{"formula": "C8H10N2", "sg": "P21/c, monoclinic", "xc": "HSE06+D3(BJ)", "mean atomic volume [A^3/atom]": 9, "expt.": "volume = 9.35 Å³/atom (295 K, diffraction)"}
{"formula": "SnSi4C", "sg": "Imm2, orthorhombic", "case": "(001)-plane biaxial strain: -1.2%", "xc": "PBEsol", "mean atomic volume [A^3/atom]": 18}
{"formula": "Sr2Pt3Sb4", "sg": "P-4m2, tetragonal", "xc": "PET-OMat-S (machine-learned potential)", "mean atomic volume [A^3/atom]": 26}
{"formula": "UIrGa5", "sg": "P4/mmm, tetragonal", "xc": "SevenNet-0 (machine-learned potential)", "mean atomic volume [A^3/atom]": 18, "expt.": "volume = 17.96 Å³/atom (diffraction)"}
{"formula": "Nb4W2Si3Ge", "sg": "Cm, monoclinic", "xc": "PBEsol", "mean atomic volume [A^3/atom]": 15}
{"formula": "CaAgSb", "sg": "Pnma", "case": "+1% biaxial strain in the (001) plane", "xc": "HSE06", "mean atomic volume [A^3/atom]": 25, "expt.": "unstrained CaAgSb (Pnma): volume = 24.75 Å³/atom (diffraction)"}
{"formula": "Cr6IrRh", "sg": "Pm-3, cubic", "case": "(001)-plane biaxial strain: -2%", "xc": "PBEsol", "mean atomic volume [A^3/atom]": 12}
{"formula": "Mg4SSe3", "sg": "Amm2, orthorhombic", "case": "(001)-plane biaxial strain: +2.4%", "xc": "r2SCAN", "mean atomic volume [A^3/atom]": 26}
{"formula": "NiAu3In", "sg": "I4mm, tetragonal", "case": "(100)-plane biaxial strain: +1%", "xc": "r2SCAN", "mean atomic volume [A^3/atom]": 17}
{"formula": "LiAlS2 (lithium aluminum disulfide)", "sg": "R-3m, rhombohedral", "xc": "PBEsol", "mean atomic volume [A^3/atom]": 19}
{"formula": "BaZrPbO5", "sg": "C2/c", "case": "-0.5% biaxial strain in the (100) plane", "xc": "MACE-MPA-0 (machine-learned potential)", "mean atomic volume [A^3/atom]": 17}
{"formula": "CaLaNi4Ge4", "sg": "P4/mmm", "xc": "MACE-MPA-0 (machine-learned potential)", "mean atomic volume [A^3/atom]": 17}
{"formula": "double perovskite Cs2NaTbCl6", "xc": "r2SCAN", "mean atomic volume [A^3/atom]": 31}
{"formula": "Ag2Al", "sg": "Immm", "xc": "PBEsol", "mean atomic volume [A^3/atom]": 16}
{"formula": "Pd2CuIn", "sg": "P4/mmm, tetragonal", "case": "(110)-plane biaxial strain: +2%", "xc": "PET-OMat-S (machine-learned potential)", "mean atomic volume [A^3/atom]": 16}
{"formula": "NaInAs", "sg": "C2/m", "case": "+1% biaxial strain in the (001) plane", "xc": "PET-MAD-S 1.6 (machine-learned potential)", "mean atomic volume [A^3/atom]": 25}
{"formula": "SrZn2O3", "sg": "Immm", "xc": "PBEsol", "mean atomic volume [A^3/atom]": 12}
{"formula": "W4Se5Te3", "sg": "Cm, monoclinic", "xc": "r2SCAN+D3(BJ)", "mean atomic volume [A^3/atom]": 22}
{"formula": "MgCd2Y3Au2Ag", "sg": "Ama2", "xc": "r2SCAN", "mean atomic volume [A^3/atom]": 23}
{"formula": "C28H16N2", "sg": "C2/c, monoclinic", "xc": "r2SCAN+D3(BJ)", "remark": "doubtful: the cell isn't fully relaxed", "mean atomic volume [A^3/atom]": 10, "expt.": "volume = 10.38 Å³/atom (190 K, diffraction)"}
{"formula": "CaPb2", "sg": "R-3m, rhombohedral", "xc": "PBEsol", "mean atomic volume [A^3/atom]": 33}
{"formula": "TiSnSe4O12", "sg": "P-1, triclinic", "xc": "r2SCAN", "mean atomic volume [A^3/atom]": 14}
{"formula": "Hg2Mg3SSe4", "sg": "R3m, rhombohedral", "case": "ε_[0001] = +1.6%, uniaxial", "xc": "PET-MAD-S 1.6 (machine-learned potential)", "mean atomic volume [A^3/atom]": 27}
{"formula": "NbV5", "sg": "P-3m1, trigonal", "case": "ε_[0001] = -1%, uniaxial", "xc": "MACE-MPA-0 (machine-learned potential)", "mean atomic volume [A^3/atom]": 14}